Calculated properties

DFT-PBEsol gives a tungsten atom occupying a niobium lattice site (W_Nb) in a sheet of Nb3Br8 (1-in-9 replacement) an E_vac − EF of 4.4 eV.

DFT-HSE06 predicts that orthorhombic NaAuO2 (Cmcm, orthorhombic) has a ΔEf of -0.7 eV/atom.

DFT-r2SCAN gives a neutral Ir vacancy in Y2IrNi (Fm-3m) (32-atom cell) an average outward relaxation of the first-neighbor shell around the defect of -0.005 Å and a maximum displacement of a host atom from its unrelaxed position of 0.029 Å.

MACE-MPA-0 (machine-learned potential) predicts that trigonal Rb5KAsBi (P3m1, trigonal) has a cell volume per atom of 47 A^3/atom.

DFT-PBEsol gives trigonal Na3ScBr6 (P-31c, trigonal) an a-axis length of 7.270 Å, a cell length c of 12.96 Å, a volumetric mass density of 3.323 g cm⁻³, an avg. NN distance rNN of 2.727 Å and a smallest interatomic separation of 2.642 Å. Experiment gives it a = 7.251, c = 13.081 Å (diffraction).

DFT-HSE06 gives a selenium atom occupying an oxygen lattice site (Se_O) (site 2 of 3) in monoclinic SrVP2O8 (C2/m, monoclinic) (1-in-24 replacement) (remark: doubtful: it includes the strain energy of another functional's geometry) a substitution energy E_sub of 3.6 eV.

DFT-PBEsol gives the (110) surface of tetragonal Fe6Co (I4/mmm, tetragonal) (5.9 Å thick film) a surface energy per unit area of 2.9 J/m^2.

DFT (LDA) predicts that a neutral Al-on-Y antisite in Y2NiAl8 (P4/mmm) (33-atom cell) has a density of states within about 0.4 eV of the Fermi energy of 0.348 states/eV per atom.